First-principles data

vdW-DF2 gives triclinic copper manganese oxide CuMnO₂ [P1̄] (under uniaxial strain of +2% in the [100] direction, other dimensions fixed) a hole mass (harmonic mean over directions) of 1.877 m_e and a largest spin moment on one atom of 3.513 μB. In experiments on unstrained CuMnO2 (triclinic, magnetically ordered, P-1), the ordered moment is 3.05 μB (powder, for Mn, earlier neutron diffraction).

PBEsol gives monoclinic lanthanum zinc platinum oxide La₂ZnPtO₆ [P2₁/c] an elastic Debye temperature of 349.5 K.

SevenNet-l3i5 (machine-learned potential) gives tetragonal magnesium gallium telluride MgGa₂Te₄ [I422] (external pressure of 6 GPa) a volume of 25.9 Å³ per atom.

PBEsol predicts that rhombohedral chromium cobalt sulfide CrCo₃S₆ [R3̄] has a formation energy of -0.58 eV per atom.

r2SCAN predicts that Mn2GaAl [P4/mmm] (remark: doubtful) has a volume of 14.0 Å³ per atom.

HSE06 gives monoclinic copper indium iodide CuInI₄ [C2/m] (external pressure of 8 GPa) a calculated band gap of 0.24 eV.

PBEsol predicts that rhombohedral potassium indium oxide KInO₂ [R3̄m] (remark: doubtful: the cell is unstable against strain in DFT) has an elastic constant C11 of 140.7 GPa, an elastic constant C12 of 51.12 GPa, an elastic constant C13 of 31.58 GPa, an elastic constant C33 of 252.3 GPa and an elastic constant C44 of -38.49 GPa.

PBEsol gives trigonal lanthanum yttrium lutetium oxide La₃YLu₂O₉ [P3m1] ((101̄0) in-plane biaxial strain of -2%) (remark: doubtful) a hole mass (harmonic mean over directions) of 3.953 m_e.

HSE06+D3(BJ) predicts that C7H5BrSe2 [P21] has a calculated smallest direct gap of 1.834 eV and a hole mass (harmonic mean over directions) of 1.661 m_e.

HSE06 gives tetragonal In₂CaPo₄ [I422] a calculated smallest direct gap of 0.981 eV.

PBEsol gives hexagonal silver copper iron oxide AgCuFe₂O₄ [P6̄m2] (remark: doubtful: it relaxed to a cell whose proportions differ from the given one's by over 8%) a magnetic moment of 0.26 μB per atom.

vdW-DF2 predicts that cubic intermetallic MoMnFeZn [F4̄3m] has a calculated band gap of 0.00 eV.

PBEsol+U predicts that trigonal barium hafnium manganese oxide Ba₃HfMn₂O₉ [P3̄m1] has a magnetic moment of 0.00 μB per atom.

GW (G0W0 from PBE) gives orthorhombic ordered Mg₀.₂₅Zn₀.₇₅S₀.₂₅Te₀.₇₅ [Amm2] (+1% strain applied along the [100] axis) a calculated band gap of 1.37 eV.

SOGGA predicts that trigonal platinum nickel germanide Pt₃Ni₄Ge₄ [P3m1] (under uniaxial strain of +2.4% in the [0001] direction, other dimensions fixed) has a calculated band gap of 0.00 eV.

HSE06 predicts that Cu2MnGeS4 [I-42m] has a density of 4.097 g/cm³, a mean distance to the nearest neighbour of 2.281 Å, a lattice constant a of 5.431 Å, a lattice constant c of 10.52 Å and a mean distance from the Mn site to its 4 nearest neighbours of 2.448 Å. As measured, Cu2MnGeS4 (orthorhombic, Pmn21) has a density of 4.11 g/cm³ (X-ray density).

r2SCAN gives tetragonal magnesium ruthenium cobalt carbide MgRuCo₂C [P4/mmm] ((001) in-plane biaxial strain of -1.5%) a density of states within about 0.2 eV of the Fermi level of 0.581 states/eV per atom, a spin polarisation near the Fermi level of -76.67 % and a largest spin moment on one atom of 1.154 μB.

AM05 gives trigonal Sn₂BO₃Br [P321] a lowest optical phonon at the zone centre (negative if imaginary) of 59.36 cm⁻¹.

rSCAN predicts that trigonal intermetallic NbRh₂Cu₃Al₂ [P3m1] (remark: doubtful: it includes the strain energy of another functional's geometry) has a formation energy of -0.28 eV per atom.

PBEsol predicts that monoclinic ordered MnSi₀.₅Ge₀.₅ [P2₁] has a volume of 11.8 Å³ per atom.

HSE06 gives rhombohedral intermetallic Hf₃Fe₄Sn [R3̄m] a formation energy of 0.13 eV per atom.

OFR2 predicts that monoclinic ordered W₀.₂₅Mo₀.₇₅P₁.₅Sb₀.₅ [Cm] (remark: doubtful: it includes the strain energy of another functional's geometry) has a formation energy of -0.31 eV per atom.

HSE06 gives tetragonal Zr₂Pr₂O₅S₂ [I4/mmm] ((001) in-plane biaxial strain of -3%) a calculated band gap of 2.60 eV.

r2SCAN predicts that cubic manganese selenide Mn₃Se₄ [Fd3̄m] (remark: not the ground state) has a volume of 22.4 Å³ per atom.

PBEsol predicts that trigonal TiTa₂Si₂C₅ [P3m1] (external pressure of 10 GPa) has a calculated band gap of 0.00 eV.

r2SCAN predicts that hexagonal intermetallic Co₃Ni [P6₃/mmc] (external pressure of 8 GPa) (remark: doubtful: it includes the strain energy of another functional's geometry) has an enthalpy relative to the P-6m2 structure of -28.70 meV/atom.

HSE06 predicts that FeRu4CoAl6 [Amm2] (remark: not the ground state; doubtful) has a formation energy of -0.75 eV per atom.

r2SCAN predicts that orthorhombic titanium vanadium tantalum germanide TiV₂Ta₃Ge₃ [Amm2] has a density of states within about 0.2 eV of the Fermi level of 0.490 states/eV per atom, a spin polarisation near the Fermi level of 44.08 % and a largest spin moment on one atom of 1.340 μB.

HSE06 predicts that orthorhombic ordered Hf₀.₅Ti₀.₅WSi₂ [Pmmm] (remark: doubtful: it includes the strain energy of another functional's geometry) has a formation energy of -0.16 eV per atom.

PET-OMat-S+D3(BJ) (machine-learned potential) gives monoclinic PbGe₃O₈ [C2/m] (under uniaxial strain of +1.6% in the [010] direction, other dimensions fixed) an energy relative to the unstrained cell of 3.303 meV/atom and a uniaxial stress, positive in tension of 6.105 GPa.

PBEsol predicts that trigonal zinc iridium bromide ZnIrBr₆ [P3̄] (remark: doubtful: the cells may differ in a second way, such as a distortion that only some of them made, so their differences needn't come from the stated change) has an energy relative to the R-3 order of -14.55 meV/atom.

PBEsol gives cubic Mg₆Si₂NF [Fm3̄m] a lowest optical phonon at the zone centre (negative if imaginary) of -80.36 cm⁻¹.